{"formula": "MnRh2O4", "sg": "Fd-3m", "xc": "PBE", "computed direct gap E_g,dir [eV]": 0.732}
{"formula": "HfSnO4", "sg": "Cmmm", "case": "uniaxial strain ∥ [100]: -2.4%", "xc": "PBEsol", "unit-cell edge length a [Å]": 6.611, "lattice constant b [Å]": 6.811, "length of lattice vector c [Å]": 3.228, "mass per unit volume [g/cm3]": 8.254, "mean nearest-neighbour distance [Å]": 2.048, "d_min(O–first shell) [Å]": 2.027}
{"formula": "AlInN2", "sg": "C2/m", "xc": "PBEsol", "mass per unit volume [g/cm3]": 6.686, "mean nearest-neighbour distance [Å]": 2.129, "unit-cell edge length a [Å]": 10.24, "lattice constant b [Å]": 3.080, "length of lattice vector c [Å]": 5.432, "β (conventional cell) [°]": 100.1}
{"formula": "HfSnS4", "sg": "P3m1", "xc": "PBE+D3(BJ)", "formation energy [eV atom⁻¹]": -1.11}
{"formula": "Au2CuInSn4", "sg": "P2/m", "xc": "r2SCAN", "unit-cell edge length a [Å]": 5.506, "lattice constant b [Å]": 4.339, "length of lattice vector c [Å]": 7.949, "mass per unit volume [g/cm3]": 9.220, "mean nearest-neighbour distance [Å]": 2.751, "β (conventional cell) [°]": 96.76}
{"formula": "WGeO4", "sg": "Cmmm", "xc": "PET-MAD-S 1.6 (machine-learned potential)", "remark": "without LO-TO splitting", "top zone-centre optical mode [1/cm]": 790}
{"formula": "SrHgPBr", "sg": "Pmm2", "xc": "r2SCAN+D3(BJ)", "remark": "doubtful: it includes the strain energy of another functional's geometry", "formation energy [eV atom⁻¹]": -1.08}
{"formula": "ordered Si0.25Ge0.75O2", "sg": "Immm", "xc": "PET-OMat-S (machine-learned potential)", "mean atomic volume [A^3/atom]": 9.3}
{"formula": "MgZnSe2", "sg": "P3m1", "case": "-0.5% uniaxial strain along [1-100]", "xc": "PBE", "mean atomic volume [A^3/atom]": 25.2}
{"formula": "ordered Hg0.75Cd0.25", "sg": "P6_3/mmc", "xc": "PBE", "mean nearest-neighbour distance [Å]": 3.125, "length of lattice vector c [Å]": 4.721}
{"formula": "CeAgCuGe2", "sg": "I-4m2", "xc": "PBE", "largest local magnetic moment (spin contribution) [μ_B]": 0.656}
{"formula": "W2SiN", "sg": "P4/mmm", "xc": "PET-OMat-S (machine-learned potential)", "C44 [GPa]": 28.74, "Poisson's ratio (Voigt–Reuss–Hill average)": 0.393}
{"formula": "Ra2SrP2O8", "sg": "R-3m", "xc": "PET-MAD-S 1.6 (machine-learned potential)", "mean atomic volume [A^3/atom]": 15.2}
{"formula": "BaMgF2Br2", "sg": "Cm", "xc": "PBE0@PBE", "computed direct gap E_g,dir [eV]": 6.186}
{"formula": "Hg3SeTe2", "sg": "I-4m2", "xc": "PBEsol", "Voigt–Reuss–Hill shear modulus [GPa]": 13.79, "E_Hill [GPa]": 37.50, "C11 [GPa]": 69.37, "C12 [GPa]": 26.77, "C13 [GPa]": 39.15, "C33 [GPa]": 53.13}
{"formula": "BiScO3", "sg": "Pnma", "case": "uniaxial strain ∥ [100]: +3%", "xc": "HSE06", "computed bandgap energy [eV]": 3.92}
{"formula": "MnFe2Pd4Ni5", "sg": "Pmm2", "case": "+1% biaxial strain in the (001) plane", "xc": "PBEsol", "DOS near E_F (about ±0.4 eV) [states/eV per atom]": 0.834, "electron spin polarization in an energy window around E_F [%]": -42.83, "largest local magnetic moment (spin contribution) [μ_B]": 3.447, "strain-induced change in total energy [meV/atom]": 1.881, "average of the two in-plane principal stresses (tension taken as positive) [GPa]": 2.498}
{"formula": "GeSiN2O", "sg": "Cc", "case": "biaxial ε_∥ = +1%, (001) plane", "xc": "optB88-vdW", "computed bandgap energy [eV]": 3.69}
{"formula": "LuTaO4", "sg": "P-4m2", "experiment": "LuTaO4 (P2/c): volume 11.92 Å³/atom (diffraction)", "xc": "PBEsol", "mean atomic volume [A^3/atom]": 11.1}
{"formula": "CoCuIn", "sg": "P3m1", "xc": "SevenNet-l3i5 (machine-learned potential)", "softest optical mode frequency at q = 0 (negative if unstable) [1/cm]": 75.99}
{"formula": "CoNiSi", "sg": "F-43m", "case": "on the lattice of PtNiSi", "xc": "PBE", "magnetic moment per atom [μB per atom]": 0.59}
{"formula": "B2NAs", "sg": "P-3m1", "xc": "PBEsol", "DOS near E_F (about ±0.2 eV) [states/eV per atom]": 0.096}
{"formula": "delafossite LuAgO2", "sg": "R-3m", "xc": "PBEsol", "low-frequency dielectric constant": 11.0}
{"formula": "ZrZn3", "sg": "I4/mmm", "xc": "PBEsol", "DOS near E_F (about ±0.2 eV) [states/eV per atom]": 0.360}
{"formula": "hexagonal Ge2Sb2Te5", "sg": "P-3m1", "case": "under +1.2% shear between [0001] and [1-100]", "xc": "rev-vdW-DF2", "mean nearest-neighbour distance [Å]": 2.992, "d_min(Ge–first shell) [Å]": 2.976, "maximum first-shell bond length around germanium [Å]": 3.014}
{"formula": "cristobalite-type BPO4", "sg": "I-4", "case": "-2% biaxial strain in the (001) plane", "xc": "PBE", "strain perpendicular to the (001) plane [%]": 1.115}
{"formula": "ordered FeSe0.5Te0.5", "sg": "P4mm", "case": "biaxial ε_∥ = -3.6%, (001) plane", "xc": "LDA", "mean atomic volume [A^3/atom]": 17.7}
{"formula": "NaLaSn2O6", "sg": "Pmm2", "xc": "LDA", "electron band mass [mₑ]": 0.24}
{"formula": "Ga3AlAs4", "sg": "Pm", "xc": "GFN1-xTB (tight binding)", "mean atomic volume [A^3/atom]": 23.4}
{"formula": "ordered CdS0.5Se0.5", "sg": "P3m1", "case": "uniaxial strain ∥ [0001]: +0.5%", "xc": "HSE06", "computed direct gap E_g,dir [eV]": 1.783}
{"formula": "CoNi2Cu2", "sg": "R-3m", "case": "biaxial ε_∥ = -0.5%, (10-10) plane", "xc": "PBEsol", "DOS near E_F (about ±0.2 eV) [states/eV per atom]": 0.964, "electron spin polarization in an energy window around E_F [%]": -63.51, "largest local magnetic moment (spin contribution) [μ_B]": 1.630, "strain-induced change in total energy [meV/atom]": 0.644, "average of the two in-plane principal stresses (tension taken as positive) [GPa]": -1.831}
{"formula": "VSn3S4Se4", "sg": "P-3m1", "xc": "LDA", "magnetic moment per atom [μB per atom]": 0.09}